When ZnLiCsS<sub>2</sub> in I-4m2 is calculated with r²SCAN+D3(BJ), the volume is 23 Å³ per atom.

When L12 Pd<sub>3</sub>Ti (uniaxially strained by -3% along [111]) is calculated with MEAM (force field), the volume is 15 Å³ per atom. In the lab, unstrained Pd3Ti (Pm-3m) shows a volume of 13.94 Å³/atom (diffraction).

When Al<sub>5</sub>Mn in P-62m is calculated with PBEsol, the volume is 14 Å³ per atom.

When anticotunnite Li<sub>2</sub>O is calculated with LDA, the volume is 7 Å³ per atom. Measurements on Li2O (Fm-3m) find a volume of 8.19 Å³/atom (diffraction).

When PtSnTe<sub>4</sub> in Imma is calculated with LDA, the volume is 29 Å³ per atom.

We ran r²SCAN on Ga<sub>2</sub>Zr in Cmcm and found that its volume is 18 Å³ per atom. In experiments on Ga2Zr (Cmmm), the volume is 17.69 Å³/atom (diffraction).

When Sc4NiCu3 in P4/mmm is calculated with PBEsol, the volume is 16 Å³ per atom.

We ran r²SCAN on PdPtY<sub>2</sub>P<sub>2</sub> in P-6m2 and found that its volume is 19 Å³ per atom.

When Al<sub>2</sub>O<sub>3</sub> in R3m (-1.5% (0001) biaxial strain) is calculated with rigid-ion Morse (force field), the volume is 9 Å³ per atom. In the lab, unstrained Al2O3 (R-3c) shows a volume of 8.47 Å³/atom (diffraction).

We ran PET-OMAD-S+D3(BJ) (machine-learned potential) on TiSrO<sub>3</sub> in Imma and found that its volume is 12 Å³ per atom. Experimentally, TiSrO3 (Pm-3m) has a volume of 11.91 Å³/atom (diffraction).

We ran GAM on Be<sub>4</sub>RbAs<sub>3</sub> in P4/mmm and found that its volume is 18 Å³ per atom.

We ran HSE06 on Lu2AlSi2 in Immm and found that its volume is 19 Å³ per atom. As measured, Lu2AlSi2 (Immm) has a volume of 19.07 Å³/atom (diffraction).